{"compound": "orthorhombic ZrHfO4 (100)", "space_group": "Pmmn, orthorhombic", "system": "5.4 Å thick film", "method": "PBEsol", "surface energy γ [J/m²]": 1.83}
{"compound": "hexagonal CuTi (11-20)", "space_group": "P-6m2, hexagonal", "system": "7.9 Å thick film", "method": "PBE", "work function Φ [eV]": 3.19}
{"compound": "Si3C2Ge", "space_group": "I-4m2", "system": "B substituting for C, 1 in 10", "method": "PBEsol", "ΔE_sub [eV]": -0.53}
{"compound": "monoclinic GaAlIn4As6 (010)", "space_group": "Cm, monoclinic", "system": "6.3 Å thick film", "method": "r2SCAN", "VBM depth below vacuum [eV]": 5.08}
{"compound": "orthorhombic GaScO3 (001)", "space_group": "Pnma, orthorhombic", "system": "5.0 Å thick film", "method": "r2SCAN", "E_vac − E_CBM [eV]": 3.35}
{"compound": "L12 Pt3Ag", "space_group": "Pm-3m, cubic", "method": "PET-OMAD-S (machine-learned potential)", "volume per atom [Å³/atom]": 15.3, "expt.": "volume 14.83 Å³/atom (diffraction)"}
{"compound": "orthorhombic TiWO4 (100)", "space_group": "Imm2, orthorhombic", "system": "4.0 Å thick film", "method": "PBE", "work function Φ [eV]": 3.70}
{"compound": "orthorhombic HfSiO4 (010)", "space_group": "Cmmm, orthorhombic", "system": "6.5 Å thick film", "method": "HSE06@PBE", "calculated bandgap [eV]": 4.08, "expt.": "bulk HfSiO4 (amorphous): band gap 6.0 eV"}
{"compound": "cubic Al4SbAs3", "space_group": "P-43m, cubic", "method": "PET-MAD-S 1.6 (machine-learned potential)", "polycrystalline shear modulus in the Voigt-Reuss-Hill approximation [GPa]": 36.49, "Young's modulus (Voigt–Reuss–Hill average) [GPa]": 91.40, "frequency of the highest optical mode at Γ in the computed cell [cm⁻¹]": 379.4, "alloy formation enthalpy from the F-43m parent compounds AlAs and AlSb [meV atom⁻¹]": 31.59}
{"compound": "tetragonal ZrHf2CN2 (001)", "space_group": "I4/mmm, tetragonal", "system": "20.8 Å thick film", "method": "PBEsol", "work function Φ [eV]": 2.46}
{"compound": "Cd4Te3Se", "space_group": "P-43m", "method": "PBE", "ρ_calc [g/cm³]": 5.528, "mean nearest-neighbour distance [Å]": 2.765, "a-axis lattice constant [Å]": 6.493, "mean Te–neighbor distance (4 nearest neighbors) [Å]": 2.844, "mean Se–neighbor distance (4 nearest neighbors) [Å]": 2.718}
{"compound": "double perovskite WCa3O6", "method": "SCAN", "remark": "doubtful: it includes the strain energy of another functional's geometry", "ΔH_f [eV/atom]": -3.08, "expt.": "formation enthalpy -2930 kJ/mol (298 K, thermochemical tables)"}